Compound, Symmetry, System, Functional, Remark, Result, lab value
Nb2VO7 (niobium vanadium oxide), P4/mmm, -, r2SCAN+U+rVV10, -, E_form -2.62 eV per atom, -
HfAg2, I4/mmm, -, r²SCAN, the magnetic order is undecided, net magnetization 0.12 μB per atom, -
γ-InSe, R3m, -, G0W0 with spin-orbit coupling, -, calculated band gap 1.41 eV, band gap 1.29 eV (γ)
Zn2PN3, P6_3mc, -, r²SCAN, -, E_form -0.49 eV per atom, -
CaMnIrO6 (calcium manganese iridium oxide), P-31c, -, r²SCAN, -, E_form -1.80 eV per atom, -
Cu6ZnO4 (copper zinc oxide), I222, -, r2SCAN+U+rVV10, -, volume per atom 12.2 Å³/atom, -
Sr3LaZrNb3O12, C2/c, -, r²SCAN, -, volume per atom 13.4 Å³/atom, -
Ag2ScSbO5, P3, -, r2SCAN+rVV10, -, volume per atom 13.7 Å³/atom, -
Ag3B7O13Br, F-43c, -, r²SCAN, -, E_form -1.93 eV per atom, -
Ta2NbC3, Immm, -, r²SCAN, -, incompressibility 330 GPa, -
CaZnMnN2 (calcium zinc manganese nitride), P3m1, -, HSE06, -, calculated band gap 1.65 eV, -
Y3HfPt4PbBi3, P-43m, "temperature: 300, doping: 20", r2SCAN with spin-orbit coupling, -, "conductivity effective mass at an electron concentration of 10²⁰ cm⁻³ and 300 K 0.43 m0; doping-optimized n-type power factor at 300 K for a 10 fs scattering time 3.3 μW/(cm K²); (S²σ)_max for electron doping along the highest-PF axis (CRTA, τ = 10 fs, T = 300 K) 3.3 μW/(cm K²); transport effective mass of holes for p = 10²⁰ cm⁻³ at 300 K 0.44 m0; p-type power factor maximised over carrier concentration at 300 K for a 10 fs scattering time 3.9 μW/(cm K²); peak thermoelectric power factor (PF) for holes along the most favourable axis at 300 K with a constant relaxation time of 10 fs 3.9 μW/(cm K²)", -
YNiNbO5, C2/c, -, r2SCAN+U, -, theoretical density 5.74 g/cm³; formation energy ΔEcp relative to the most competing phases 71 meV atom⁻¹, -
Ca2Fe3IrSi4 (calcium iron iridium silicide), P1, -, r²SCAN, -, incompressibility 107 GPa, -
NaLaRu4As4 (sodium lanthanum ruthenium arsenide), P4/mmm, -, r²SCAN, -, volume per atom 18.8 Å³/atom, -
MnRhSi, Pnma, (201) surface, r²SCAN, -, work function 4.33 eV, -
MnFe2O4 (manganese iron oxide), Cmcm, (001) surface plane, r2SCAN+U, -, surface energy σ 1.08 J m-2, -
Cu2HgO3, C2/c, -, r²SCAN, -, volume per atom 14.4 Å³/atom, -
BaFeSi4O10, P4/ncc, -, r2SCAN+U, -, volume per atom 14.4 Å³/atom, volume 14.19 Å³/atom (diffraction)
Sc2HfNbSi2 (scandium hafnium niobium silicide), P-4m2, -, r²SCAN, -, volume per atom 19.4 Å³/atom, -
AgGeBr3, P1, -, r2SCAN+rVV10, -, volume per atom 28.1 Å³/atom, -
Mn-Zn compound Mn3Zn, Cmcm, -, r²SCAN, -, maximum on-site magnetic moment 3.80 Bohr magnetons; net magnetization 0.76 T; magnitude of the spin polarization at the Fermi level 4 %; ferromagnetic stabilization energy relative to the lowest competing magnetic order -131.5 meV per magnetic atom, -
Cr-Au-Al compound CrAuAl2, P-3m1, -, r²SCAN, -, E_form -0.34 eV per atom, -
Nb-V-Mn compound Nb3V2Mn7, R3m, (0001) surface plane, r²SCAN, -, surface energy σ 2.21 J m-2, -
Na2CaLaV4O10F2, Pm, -, r²SCAN, -, theoretical density 4.69 g/cm³; formation energy ΔEcp relative to the most competing phases 62 meV atom⁻¹; atomization energy per atom 5.79 eV per atom; N(EF) 0.08 per eV per atom, -
CaZnS2, Cmc21, -, r²SCAN, -, theoretical density 3.41 g/cm³; formation energy ΔEcp relative to the most competing phases 129 meV atom⁻¹; atomization energy per atom 3.96 eV per atom, -
YFeCuGe2 (yttrium iron copper germanide), P2_1/m, (001) surface plane, PBEsol, -, surface energy σ 1.53 J m-2, -
TiTaMn2, Fm-3m, "double counting: fixed, bands: pbesol, kelvin: 600", "PBEsol+DMFT at 600 K with a fixed double counting, paramagnetic", -, DMFT bandgap Eg in the PM phase 0.0 eV; DMFT mass enhancement 1.31; γ_DMFT per f.u. 10.4 mJ/(mol K²); DMFT local moment m_loc on long timescales 0.23 Bohr magnetons; DMFT instantaneous local magnetic moment 1.86 Bohr magnetons, -
Ti2SeS2, P2_1/m, -, r2SCAN+rVV10, -, calculated band gap 0.00 eV, -
InAl2TiO6 (indium aluminum titanium oxide), R32, -, r2SCAN+U, -, net magnetization 0.00 μB per atom, -
Ni2ZrS4, P4122, -, r2SCAN+rVV10, -, maximum on-site magnetic moment 1.13 Bohr magnetons; net magnetization 0.00 T; magnitude of the spin polarization at the Fermi level 100 %, -
Y-Cu-Ga compound YCuGa4, Cmcm, -, r²SCAN, -, net magnetization 0.00 μB per atom, -